Calculated properties

crystal & symmetry & observed & method & result \\
\hline
Zr₃Te & I-4, No. 82 & - & GGA-PBEsol & transport spin polarization (negative if minority spins dominate) 0.0 % \\
orthorhombic PtSi & Pnma & PtSi (Pnma): plasma energy = 3.69 eV (film, IR ellipsometry) & r²SCAN, from the optical spectrum & ω_p,intra 4.86 eV \\
CuTiS₂ & R3m, No. 160 & - & r²SCAN & average volume per atom 16.4 A^3/atom \\
BiSBr & Pnma & optical gap = 1.96 eV (optical absorption) & HSE06 & computed energy band gap 2.65 eV \\
LiAuTe & Cmcm, No. 63 & - & DD-r²SCANH with spin-orbit coupling & computed energy band gap 2.04 eV \\
CaC6 & R-3m & - & r²SCAN & average volume per atom 10.3 A^3/atom \\
TiWP₂ & Imm2, No. 44 & - & r²SCAN, for the best-conducting or the mean polarisation & lowest plasmon energy for the electric field along the most conductive direction or averaged over directions 21.74 eV \\
BeB2 & Cmcm & - & r²SCAN & net spin moment 0.00 μ_B/atom \\
MgAlSiN₃ & Cc, No. 9 & - & GGA-PBEsol & net spin moment 0.00 μ_B/atom \\
PtCd₂ & P4/mmm, No. 123 & - & r²SCAN & average volume per atom 21.6 A^3/atom \\
indium monosulfide & Pnnm, No. 58 & - & HSE06 & net spin moment 0.00 μ_B/atom \\
Sc₂B₂S & P-6m2, No. 187 & - & r²SCAN & ρ(300 K) 17.1 μΩ·cm \\
strontium diazenide & I4/mmm, No. 139 & - & rev-vdW-DF2 & formation energy -0.67 eV per atom \\
Zn4TeI6 & F-43m & - & r²SCAN & computed energy band gap 2.80 eV \\
Cs₂BiCuBr₆ & Cm, No. 8 & - & r²SCAN & average volume per atom 35.9 A^3/atom \\
Cu₂BeSiS₄ & I-42m, No. 121 & - & an optimally tuned hybrid (PBE-based) & tuned short-range exact-exchange admixture 24.3 %; spread of the Wannier function used for tuning 3.41 Å² \\